AgAuCa4N2 (Pm) by sX-LDA => computed HOMO-LUMO gap 0.000 eV
CuMg4O5(110) surface (I4/mmm), 6.3 Å film by HSE06 => largest atomic spin magnetic moment 0.778 μ_B
NaK2BP2 (C2/m) by r2SCAN => cell length a 12.54 Å, cell parameter along the b axis 4.982 Å, unit cell dimension c 12.09 Å [observed: a = 12.561, b = 5.003, c = 12.092 Å (diffraction, on the paper's own axes)]
NiCu2Ti5 (I4/mmm) by HSE06 (remark: doubtful: the cell and its end members may not have kept one structure) => ΔE_mix vs. Im-3m Ti5Ni3 and Im-3m Ti5Cu3 4.603 meV per atom
Na2SiTeO6 (R3), Ta substituting for Te, 1 in 4 by HSE06 => cell length a 5.011 Å, unit cell dimension c 15.88 Å, mean dopant-site bond length (CN = 6) 1.969 Å, change in cell volume per atom 0.866 %
WNb2Si2(100) surface (P4/mbm), 6.6 Å film by HSE06 (remark: doubtful: it includes the strain energy of another functional's geometry) => surface energy σ 2.61 J/m^2
Fe3Zr2Si(10-10) surface (P63/mmc), 4.3 Å film by HSE06 => N(E) within ~0.2 eV of E_F 0.438 states/eV per atom, spin polarization P close to the Fermi level 10.96 %, largest atomic spin magnetic moment 2.928 μ_B
YNiO3 (Pnma), Cr substituting for Y, 1 in 8 by vdW-DF2 (remark: doubtful: the cells may differ in a second way, such as a distortion that only some of them made, so their differences needn't come from the stated change) => N(E) within ~0.4 eV of E_F 0.256 states/eV per atom, spin polarization P close to the Fermi level 16.94 %
ordered SnS0.5Se1.5 (Cm), nanosheet, 1 layer by LAK (remark: doubtful) => ionization potential 6.40 eV
ordered In0.5Ga0.5F3 (R-3) by PBEsol => atomic volume 13.3 Å³/atom
InAgMg14 (P4/mmm) by r2SCAN+SOC => N(E) within ~0.4 eV of E_F 0.392 states/eV per atom
Yb9Si13Ge2 (Cm), middle pair by HSE06 (remark: doubtful) => N(E) within ~0.4 eV of E_F 0.379 states/eV per atom